Simulation summary

Formula & Symmetry & Case & expt. & Method & Remark & Conduction band minimum below the vacuum level [eV] \\
\hline
PbGeSe2 & - & sheet & - & HSE06 & doubtful & 3.66 \\
ordered GaSe0.5S0.5 & - & neutral selenium vacancy (V_{Se}) in a sheet, simulation box of 36 atoms & - & PBE & doubtful & 4.82 \\
ordered Ge0.5Si0.5O2 & Pmn21 & (100) facet, 8.3-Å-thick slab & - & revPBE+D3(BJ) & - & 5.77 \\
orthorhombic GeSe & - & two-dimensional crystal, 3 monolayers & GeSe (Pnma): electron affinity 4.27 eV (ionisation energy less the band gap) & optB88-vdW & - & 3.82 \\
ordered AlP0.5As0.25Sb0.25 & Cm & (010) facet, 10.1-Å-thick slab & - & r²SCAN+rVV10 & - & 4.55 \\
In2TeSe & R3m & sheet, 1 layer & - & HSE06@PBE & doubtful & 3.93 \\
wolframite-type ScTaO4 & - & (001) facet, 10.1-Å-thick slab & - & WC & - & 3.34 \\
HfSn2Se6 & C2/m & sheet, 1 layer & - & PBEsol & - & 5.67 \\
orthorhombic CsPbBr3 & - & (010) facet, 4.5-Å-thick slab & - & PBEsol & - & 2.54 \\
Pb3S2Se & I4/mmm & (110) facet, 6.0-Å-thick slab & - & LDA & - & 3.36 \\
Ge5Si & P3m1 & (11-20) surface, 6.1 Å film, hydrogen-capped & - & RPBE & - & 3.26 \\
SbAsO4 & - & nitrogen at the oxygen position (N_{O}) (site 3 of 3) in a sheet, site fraction 1/16 & - & r²SCAN & - & 5.10 \\
BiSbSe3 & R3m & two-dimensional crystal, 1 ML & - & rev-vdW-DF2 & - & 5.17 \\
HfZr2Se6 & R-3 & sheet, 2 layers & - & PBE+D3(BJ) & - & 5.17 \\
cubic AlP & - & (110) facet, 11.6-Å-thick slab & - & r²SCAN+D3(BJ) & - & 4.46 \\
ZnSiN2 & R3m & (11-20) facet, 9.2-Å-thick slab & - & PBEsol & - & 4.26 \\
CoSbS & P213 & (001) facet, 11.7-Å-thick slab & - & PBE & - & 4.54 \\
wurtzite ZnS & P63mc & (10-10) facet, 13.1-Å-thick slab & ZnS (phase not stated): electron affinity 3.9 eV (300 K) & PBE & - & 3.60 \\
4H-SnS2 & - & two-dimensional crystal, 5 monolayers & SnS2 (P-3m1): electron affinity 4.16 eV (single crystal, 300 K, slight surface contamination, possible band bending, XPS and IPES) & PBE+D3 & doubtful & 5.36 \\
β-Ge3N4 & - & (0001) facet, 6.2-Å-thick slab & - & PBE+D3 & - & 5.11 \\
beta-SiC & - & (110) facet, H-terminated 12.3 Å slab & - & rVV10 & - & 3.25 \\
MgV2O6 & C2/m & (010) facet, 5.2-Å-thick slab & - & PBEsol & - & 5.08 \\
BP & - & two-dimensional crystal & - & PBE+D4 & - & 4.42 \\
InN & - & (10-10) facet, 15.5-Å-thick slab & InN (P63mc): electron affinity 5.8 eV & HSE06 & - & 4.87 \\
argutite (GeO2) & - & (100) facet, 11.1-Å-thick slab & - & PBEsol & - & 6.40 \\
ScBiSb2Te6 & Cm & sheet, 1 layer & - & HSE06 & doubtful & 4.51 \\
ordered Ga0.6Al0.4Sb & - & slab model of the (11-20) surface, film thickness ~9 Å, {110}-oriented with respect to the parent cubic axes & - & PBE & - & 3.94 \\
rock-salt MgS & - & (110) facet, 7.3-Å-thick slab & - & r²SCAN+D3(BJ) & - & 3.05 \\
MgPbO2 & P4mm & two-dimensional crystal, 1 ML & - & rev-vdW-DF2 & doubtful & 2.43 \\
Sb2Se3 & Pnma & two-dimensional crystal, 2 monolayers & Sb2Se3 (Pnma): electron affinity 4.15 eV & HSE06@PBE & - & 4.05 \\
CuPt-ordered Ga2AsSb & R3m & (11-20) surface, 8.3 Å film & - & PBE & - & 3.80 \\
ZrO2 & - & slab model of the (001) surface, ~8 Å thick, outermost O replaced by Se & - & PBE & - & 4.99 \\